Simulation summary

Within DFT (PBE), cubic NaH (Fm-3m, no. 225) is found to have a calculated energy gap of 3.77 eV. In experiments on unstrained AlRu (Pm-3m), the band gap is 0 eV (metallic, no gap). B2 AlRu (Pm-3m, no. 221) (fixed TiRu cell) was studied in DFT-LDA, where its calculated energy gap equals 0.00 eV. trigonal ordered Sn0.125Si0.875C (P3m1, no. 156) (ε_[11-20] = +3%, uniaxial) was studied in HSE06@PBE, where its calculated energy gap equals 1.25 eV. Within DFT (PBE), tetragonal TiNbC2 (P4/mmm, no. 123) (under 4.5 GPa) is found to have a calculated energy gap of 0.00 eV. Within DFT (PBEsol), tetragonal Cu5Co4Ni (P4/mmm, no. 123) is found to have a calculated energy gap of 0.00 eV. orthorhombic ordered Hf0.25Zr0.75O2 (Pmm2, no. 25) (ε_biax = +2% in the (100) plane) was studied in HSE06@PBE, where its calculated energy gap equals 6.14 eV. In experiments on unstrained BAs (zincblende, F-43m), the band gap is 1.83 eV (single crystal, UV-Vis transmission). cubic BAs (F-43m, no. 216) (ε_biax = +1% in the (001) plane) was studied in DFT-LDA, where its calculated energy gap equals 1.03 eV. Within DFT (PBEsol), rhombohedral Ti4C3 (R3m, no. 160) (under uniaxial strain of +2% in the [0001] direction, other dimensions fixed) is found to have a calculated energy gap of 0.00 eV. When BiTaO4 (P-1) is measured, the band gap is 3.06 eV (powder, UV-vis diffuse reflectance). Within TPSS, orthorhombic BiTaO4 (Cmmm, no. 65) (initial space group Cmmm) is found to have a calculated energy gap of 1.81 eV. tetragonal InAlO3 (I4/mcm, no. 140) was studied in HSE06@PBE, where its calculated energy gap equals 2.11 eV. monoclinic ordered Ta0.25Nb0.75P (C2, no. 5) (ε_biax = +3% in the (001) plane) was studied in HSEsol, where its calculated energy gap equals 0.00 eV. Lu4AlNbO10 (Cc) (+1.5% biaxial strain in the (001) plane) was studied in HSE03, where its calculated energy gap equals 4.83 eV.